Compound; Symmetry; Case; Functional; Remark; Result; measured
Hf₂PtNiSi₂; R3m, rhombohedral; -; HSE06; -; "calculated minimum vertical band gap 1.823 eV; hole effective mass (harmonic mean over directions) 0.563 m_0"; -
HfNb2WO10; P4; at 10 GPa; MS-PBEl; -; calculated minimum vertical band gap 2.081 eV; -
CsAsO₂; P3₁21, trigonal; -; HSE06; -; "calculated minimum vertical band gap 3.583 eV; hole effective mass (harmonic mean over directions) 0.781 m_0"; -
51R-SiC; R3m, rhombohedral; +2.4% uniaxial strain parallel to [0001]; LDA; -; calculated minimum vertical band gap 3.034 eV; unstrained SiC (cubic, F-43m): smallest direct gap 6.0 eV (300 K)
Pb₂AlNbO₆; Fm3̄m, cubic; uniaxial [110] strain of +2.4%, laterally clamped; DD-RSH-CAM; -; calculated minimum vertical band gap 4.620 eV; -
Ag₂GeTe₃; Cmc2₁, orthorhombic; -3% isotropic strain within the (100) plane; HSE06; -; "calculated minimum vertical band gap 0.787 eV; E(ε) − E(0) 12.07 meV/atom; half-trace of the in-plane stress tensor (compression negative) -1.925 GPa"; -
pyrochlore La₂Zr₂O₇; -; -; HSE12; -; calculated minimum vertical band gap 6.162 eV; -
AuPF₆; Fm3̄m, cubic; -; DSH; -; calculated minimum vertical band gap 7.006 eV; -
C₅F₂BrI₂N; P2₁/c, monoclinic; -; LDA; -; calculated minimum vertical band gap 2.854 eV; -
Lu₂Zr₂S₇; Fd3̄m, cubic; in the unit cell of La₂Zr₂S₇; mBJ; -; calculated minimum vertical band gap 1.540 eV; -
SrAgAuSiTe₃Se; P1, triclinic; -; HSE06; -; "calculated minimum vertical band gap 1.232 eV; hole effective mass (harmonic mean over directions) 0.390 m_0"; -
AsN₂F₅; Immm, orthorhombic; -; GW (G₀W₀@HSE06); -; calculated minimum vertical band gap 10.58 eV; -
Cs₂SiF₆; Fm3̄m, cubic; in the unit cell of Cs₂RuF₆; HSE06; -; calculated minimum vertical band gap 9.136 eV; -
C14H14N4O6; P-1; +2.4% uniaxial strain along [010], other dimensions held; HSE06+D3; -; "calculated minimum vertical band gap 3.476 eV; E(ε) − E(0) 0.682 meV/atom; uniaxial stress (tension positive) 1.446 GPa"; -
AlBNP; C2/m; at 15 GPa; revM06; -; calculated minimum vertical band gap 3.771 eV; -
ordered Fe₂Si₁.₅Ge₁.₅; C222, orthorhombic; -0.75% uniaxial strain parallel to [001]; HSE06; -; calculated minimum vertical band gap 0.737 eV; -
Lu₃NbO₇; Pnma, orthorhombic; in the unit cell of La₃NbO₇; mBEEF; -; calculated minimum vertical band gap 3.293 eV; unstrained Lu3NbO7 (alloy, Fm-3m): band gap 3.8 eV (absorption edge in optical transmission)
C₂H₄O₂SSe; Pc, monoclinic; -; LMBJ; -; calculated minimum vertical band gap 4.836 eV; -
BaRhO₆Br; P312, trigonal; -; B1WC; -; calculated minimum vertical band gap 2.000 eV; -
CSe₂; P4₂/mnm, tetragonal; -; HSE06+D3; doubtful: it relaxed to a cell whose proportions differ from the given one's by over 8%; "calculated minimum vertical band gap 3.268 eV; elastic modulus C11 2.81 GPa; elastic modulus C12 2.68 GPa; elastic modulus C13 2.52 GPa; elastic modulus C33 3.83 GPa; elastic modulus C44 0.86 GPa"; -
Si₃Ge₄; C2/m, monoclinic; pressure: 4 GPa; GFN1-xTB (tight binding); -; calculated minimum vertical band gap 0.621 eV; -
C₁₁H₇AuIN; P1̄, triclinic; -; LDA; -; calculated minimum vertical band gap 2.461 eV; -
CsRbH2Cl4; I422; -; BEEF-vdW; -; calculated minimum vertical band gap 5.428 eV; -
LaSH; P-6m2; at 6 GPa; evGW0@r2SCAN; -; calculated minimum vertical band gap 4.197 eV; -